DFT results

Compound; Symmetry; Case; Method; Remark; Result; lab value
Pd2PtAl; P4/mmm; -; DFT-LDA; without LO-TO splitting; highest Γ-point phonon frequency 345 1/cm; -
MgTiPtPd; F-43m; -; r2SCAN meta-GGA; -; average volume per atom 15.6 Å³ per atom; -
Ba4TeSe3; R-3m; -; DFT (PBEsol); -; electron effective mass m* 0.39 m₀; -
In4Se5S; Pm; using the Sc4Se5S cell parameters; HSE06 hybrid DFT; without LO-TO splitting; highest Γ-point phonon frequency 315 1/cm; -
KN3; R-3m; +4.5% [1-100]/[11-20] shear strain; r2SCAN meta-GGA; -; "strain energy per atom 0.656 meV per atom; shear stress 0.230 GPa"; -
NiPtCu8; P4/m; (001)-plane biaxial strain: -0.8%; r2SCAN meta-GGA; -; "strain energy per atom 0.711 meV per atom; mean in-plane stress σ∥ (positive = tensile) -1.264 GPa"; -
Be3ZnSe4; P-43m; under an applied pressure of 10 GPa; MACE-MPA-0 (machine-learned potential); -; average volume per atom 17.2 Å³ per atom; -
Fr2CaCl4; I4/mmm; -; LDA+SOC; doubtful: it includes the strain energy of another functional's geometry; heat of formation -2.33 eV atom⁻¹; -
Au4GeBi2S; I4/mmm; -; SevenNet-l3i5 (machine-learned potential); -; lowest ω_opt(Γ) (< 0 if imaginary) -180.3 1/cm; -
beta-Ti3Au; Pm-3n; -; HISS+SOC; -; average volume per atom 16.2 Å³ per atom; volume = 16.54 Å³/atom (diffraction)
In3AlP3Sb; R3m; -; DFT (PBEsol); -; "hole conductivity effective mass (directional harmonic mean) 0.145 m₀; G_Hill 30.34 GPa; E_Hill 78.43 GPa; stiffness matrix element C11 108.0 GPa; stiffness matrix element C12 41.68 GPa"; -
InGaAl2N4; Amm2; (001)-plane biaxial strain: -1%; r2SCAN meta-GGA; -; "longest In bond length in the first coordination shell 2.109 Å; strain along the (001) plane normal 1.119 %"; -
CdMg3SeTe3; Amm2; -; HSE03; -; theoretical energy gap 2.01 eV; -
BeSe; P4/nmm; +1% strain applied along the [100] axis; DFT-LDA; without LO-TO splitting; highest Γ-point phonon frequency 616 1/cm; BeSe (F-43m): highest zone-centre phonon = 501 cm⁻¹ (film, Raman scattering)
Rb6Au4BrCl; I4/mmm; -; DFT (PBEsol); -; "stiffness matrix element C13 11.05 GPa; stiffness matrix element C33 30.36 GPa; stiffness matrix element C44 9.46 GPa; Poisson's ratio (Voigt–Reuss–Hill average) 0.264; polycrystalline longitudinal sound velocity 2.207 km/s; polycrystalline transverse sound velocity 1.249 km/s"; -
Pr2Fe3CuB4; C222; -; DFT (PBEsol); -; bulk modulus 117 GPa; -